Nb3Mo7 in P4/mmm; r²SCAN; volume: 16.3 Å³ per atom
tetragonal magnesium orthotitanate; HSE; volume: 10.7 Å³ per atom
holmium iridium silicide (HoIrSi) in Pnma, #62; r²SCAN; volume: 17.6 Å³ per atom; vs experiment: volume = 17.53 Å³/atom (diffraction)
sinoite (disilicon dinitride oxide), no spin; r²SCAN; volume: 11.8 Å³ per atom; vs experiment: Si2ON2 (Cmc21): volume = 11.81 Å³/atom (diffraction)
thallium dysprosium sulfide (TlDy6S4) in Cmcm, #63; r²SCAN; volume: 23.3 Å³ per atom
Na2SiP2 in Ibam, #72; r²SCAN; volume: 21.7 Å³ per atom
lutetium scandium nitride (LuScN2) in R-3m, #166; r²SCAN; volume: 12.3 Å³ per atom
Cu2MgSiSeS3 in Cm, #8; r2SCAN+rVV10; volume: 19.1 Å³ per atom
Hf4C3N in R-3m, #166; r²SCAN; volume: 12.3 Å³ per atom
copper manganese indium selenide (CuMnInSe3) in Cm, #8; r2SCAN+rVV10; volume: 24.3 Å³ per atom
molybdenum sulfide (Mo15S19) in P6_3/m, #176; r²SCAN; volume: 20.8 Å³ per atom; vs experiment: volume = 20.46 Å³/atom (diffraction)
BaSrInNbO6 in F-43m, #216; r²SCAN; volume: 14.0 Å³ per atom
La3VSi6O18 in P1, #1; r²SCAN; volume: 13.7 Å³ per atom
lithium chromium oxide (Li8CrO6) in P6_3cm, #185; r2SCANh; volume: 9.2 Å³ per atom
AgHg2GaS4 in I-42m; HSE; volume: 23.8 Å³ per atom
Ag2Te3S in P2_1/c, #14; HSE; volume: 32.0 Å³ per atom
barium thorium oxide (Ba6ThO8) in Fm-3m, #225; HSE; volume: 21.9 Å³ per atom
barium trisulfide in P-42_1m, #113; HSE; volume: 25.1 Å³ per atom; vs experiment: BaS3 (P21212): volume = 24.16 Å³/atom (diffraction)
AuIn8As7S32 in P1, #1; r2SCAN+rVV10; volume: 25.3 Å³ per atom
scandium magnesium nitride (Sc2MgN) in P6_3/mmc, #194, no spin; r²SCAN; volume: 17.9 Å³ per atom
CuGeAsTe in Pmn2_1, #31; r2SCAN+rVV10; volume: 24.0 Å³ per atom
Cu16Hg7OsSi8Te24S8 in Cm, #8; r2SCAN+rVV10; volume: 24.9 Å³ per atom
potassium gallium antimonide (KGaSb4) in Pnma, #62; r2SCAN+rVV10; volume: 32.4 Å³ per atom
Ti7NbO16 in Immm; r2SCANh; volume: 10.5 Å³ per atom
Fe2Al3 in I4/mmm; GGA-PBEsol; volume: 12.1 Å³ per atom
zirconium oxide (Zr6O) in P-31m, #162, no spin; r²SCAN; volume: 20.5 Å³ per atom
copper hafnium nitride (CuHf3N2) in P6_3/mmc, #194; r²SCAN; volume: 13.8 Å³ per atom
TlAuO2 in R-3m; r²SCAN; volume: 16.4 Å³ per atom
La3Sb2S in Fddd, #70; r2SCAN+rVV10; volume: 31.5 Å³ per atom
Ti5Al2 intermetallic in C2/m, #12; r²SCAN; volume: 16.7 Å³ per atom
potassium niobium fluoride (K2Nb3F9) in C2/m, #12; r2SCAN+rVV10; volume: 15.4 Å³ per atom
EuCd intermetallic in Pm-3m, #221; r²SCAN; volume: 29.8 Å³ per atom